Benchmark for TbHP4O12 (P21/c)

Volume. Calculations give 12.89 Å³/atom with r2SCAN. In the lab it is 12.79 Å³/atom (293 K, diffraction).